CuBiO2 (space group P21/m), -2.25% biaxial strain in the (001) plane by PBEsol (remark: doubtful) -> low-frequency dielectric constant 23.2
GaCoF6 (space group R-3) by PET-OMat-S (machine-learned potential) -> bulk elastic modulus 33 GPa
YMnFeSi2 (space group F222), at 3 GPa by r2SCAN -> net magnetization 0.64 Bohr magnetons per atom
Mo2IrO6 (space group P-3m1) by SevenNet-l3i5 (machine-learned potential) (remark: not the ground state; doubtful: it relaxed to a cell whose proportions differ from the given one's by over 8%) -> bulk elastic modulus 298 GPa
Mn13Fe3 (space group Amm2) by PBEsol+DMFT -> largest paramagnetic-state d-shell local moment at long times 0.733 μB, largest instantaneous d-electron local moment 2.170 μB, quasiparticle mass enhancement 1.886
Mn5Ga2Si (space group I4/mmm) by r2SCAN -> formation enthalpy -0.11 eV per atom
Nb2CSe2 (space group R-3m), -1% biaxial strain in the (0001) plane by rev-vdW-DF2 -> energy difference ΔE with respect to the unstrained lattice 3.158 meV/atom, avg. in-plane stress (+ = tension) -2.856 GPa
SbTaO4 (space group Cmc21) by rMGGAC -> average electron effective mass 1.40 m₀
Y5Ge2O12 (space group C2/m), -3.6% uniaxial strain along [100] by r2SCAN -> largest Y–ligand distance in the first coordination shell 2.389 Å, average Poisson strain 1.262 %
Pb3Sn2HgS6 (space group C2/m) by PET-MAD-S 1.6 (machine-learned potential) -> formation enthalpy -0.51 eV per atom
TiCo2Sn (space group P4/mmm) by HSE06 (remark: doubtful) -> theoretical band-gap energy 0.00 eV
Fe4ZnGa3 (space group R-3m), -0.8% uniaxial strain along [1-100] by PBEsol+DMFT -> largest paramagnetic-state d-shell local moment at long times 1.022 μB, largest instantaneous d-electron local moment 1.924 μB, quasiparticle mass enhancement 2.162
AgAlSiTe4 (space group I-4) by LAK -> average volume per atom 33.1 Å3/atom
La2FeAlO6 (space group C2/m), +1% biaxial strain in the (001) plane by r2SCAN -> net magnetization 0.50 Bohr magnetons per atom
Mg4Ta2Pd3Pt3 (space group P4/mmm) by HSE06 -> average volume per atom 15.7 Å3/atom
RuCoPtAl (space group F-43m) by PET-OMat-S (machine-learned potential) -> lowest q = 0 optical phonon frequency ν_opt (minus sign if imaginary) 143.7 cm⁻¹
Pb2ZrSnO6 (space group Pm) by HSE06@PBE -> theoretical smallest direct gap 3.806 eV
Hf4ZrTi3O4 (space group Cm), +0.8% biaxial strain in the (010) plane by PBEsol -> average volume per atom 14.1 Å3/atom
CuSn2 (space group Fm-3m) by vdW-DF-C09 -> longitudinal wave velocity of the polycrystalline aggregate 3.297 km/s, isotropic aggregate VS 1.075 km/s, θD from the mean sound velocity 129.4 K
TiPt3 (space group Pmmn) by SOGGA -> average volume per atom 14.7 Å3/atom [experimental value: TiPt3 (P-3m1): volume 14.61 Å³/atom (diffraction)]
Cs4Ca2Cl4IBr3 (space group Amm2) by r2SCAN -> theoretical band-gap energy 5.07 eV
TaC (tantalum carbide) (space group P63/mmc), started as wurtzite by PBEsol -> DOS within ~0.2 eV of EF 0.416 states/eV per atom, mean carrier speed at the Fermi energy 6.383 10⁵ m/s, E − E_rocksalt 220.8 meV/atom
Ru3Mo3Ni2 (space group P4mm), on the lattice of W3Mo3Ni2 by PBEsol -> bulk elastic modulus 202 GPa
KTP-type RbTiPO5 by PBEsol -> lowest q = 0 optical phonon frequency ν_opt (minus sign if imaginary) 50.20 cm⁻¹, ⟨ε∞⟩ 3.765, direction-averaged n(0) 1.940 [experimental value: refractive index 1.7943 (at 589 nm, least principal value)]